Within DD-RSH-CAM, Ca2HgI2O2 [C2/m, monoclinic] is found to have a computed band gap of 3.93 eV.

Within PET-MAD-S 1.6 (machine-learned potential), In2MgPd5 [I4/mmm, tetragonal] is found to have a formation energy of -0.56 eV per atom.

RbYS2 [R-3m] (+3.6% shear strain between [11-20] and [0001]) was studied in LDA, where its energy relative to the unstrained cell equals 3.403 meV/atom and its shear stress equals 1.188 GPa.

Within r2SCAN, UAl3 [Pm-3m] (+0.75% uniaxial strain along [001]) (remark: not the ground state) is found to have a volume of 19.8 Å³ per atom. As measured, unstrained UAl3 (Pm-3m) has a volume of 19.23 Å³/atom (diffraction).

Th2ZrO6 [P-3m1] was studied in MACE-MPA-0 (machine-learned potential), where its elastic constant C44 equals 120.6 GPa, its Poisson's ratio (Hill average) equals 0.315, its longitudinal speed of sound in a polycrystal equals 6.074 km/s, its transverse speed of sound in a polycrystal equals 3.159 km/s and its elastic Debye temperature equals 440.1 K.

Within PBEsol, CoCu5Pt [R3m, rhombohedral] ((0001) in-plane biaxial strain of +2.4%, no out-of-plane cell relaxation) (remark: doubtful) is found to have an energy relative to the unstrained cell of 19.00 meV/atom.

Within PBEsol, PdGe4 [P3121] is found to have a bulk modulus of 93 GPa.

GeMnZn [P4/nmm, tetragonal] was studied in LDA (remark: not the ground state), where its magnetic moment equals 0.57 μB per atom.